## Li2P3 [C2/m], at 3 GPa
hybrid DFT (HSE06) results
theoretical smallest direct gap: 1.466 eV

## WMoO6 [P21/m]
rev-vdW-DF2 results
hole mass (harmonic mean over directions): 1.742 m_e

## Ti2S3Se [P3m1]
PBE+D3(BJ) results
formation energy: -1.34 eV per atom

## selenium [Pm-3m]
DFT (PBEsol) results
density of states within about 0.2 eV of the Fermi level: 0.472 states/eV per atom
mean Fermi velocity: 16.56 10⁵ m/s

## ordered Nb0.5Ta0.5W [P2/m], -2.4% biaxial strain in the (001) plane, other dimensions held
DFT (r2SCAN) results
density of states within about 0.2 eV of the Fermi level: 0.631 states/eV per atom
mean Fermi velocity: 6.225 10⁵ m/s
mean in-plane stress, positive in tension: -14.81 GPa

## Ag3Cu3Al2 [R-3m]
DFT (r2SCAN) results
density of states within about 0.2 eV of the Fermi level: 0.261 states/eV per atom

## Ti3GeO8 [P3m1], +2% biaxial strain in the (11-20) plane, other dimensions held
rigid-ion Morse (force field) results
energy relative to the unstrained cell: 11.68 meV/atom
mean in-plane stress, positive in tension: 3.978 GPa

## S [P3121]
DFT (r2SCAN) results
remark: without LO-TO splitting
highest zone-center phonon frequency: 493 cm⁻¹
experiment: S (Fddd): highest zone-centre phonon = 477 cm⁻¹ (the highest of the modes with A_g symmetry, below 20 K, by vibrational spectroscopy)

## SrCa2Zr2Nb2O12 [R-3m]
HSE06@PBE results
theoretical band gap: 4.20 eV

## κ-Fe3AlC [Pm-3m], +1.5% uniaxial strain along [001]
DFT (PBE) results
net magnetic moment: 0.58 μB per atom

## Ru4Ir [P-3m1]
LDA (VWN) results
density of states within about 0.2 eV of the Fermi level: 0.831 states/eV per atom

## PtPb2 [P31m]
DFT (PBEsol) results
theoretical band gap: 0.00 eV

## ScGa3C3 [P-6m2]
DFT (r2SCAN) results
density: 4.937 g/cm³
mean distance to the nearest neighbour: 2.019 Å
lattice constant a: 3.440 Å
lattice constant c: 9.524 Å
mean distance from the Ga site to its first shell of neighbours: 2.061 Å

## ordered Hf0.6Zr0.4Se2 [P-3m1], -0.5% biaxial strain in the (0001) plane
MACE-MPA-0+D3(BJ) (machine-learned potential) results
volume: 23.9 Å³ per atom

## zinc-blende AlAs [F-43m], +2.25% biaxial strain in the (001) plane
GFN1-xTB (tight binding) results
volume: 22.0 Å³ per atom
experiment: unstrained AlAs (F-43m): volume = 22.67 Å³/atom (diffraction)

## rutile chromium dioxide [P42/mnm]
DFT-LDA results
net magnetic moment: 0.67 μB per atom
experiment: saturation moment per atom = 0.677 μB (extrapolated to 0 K)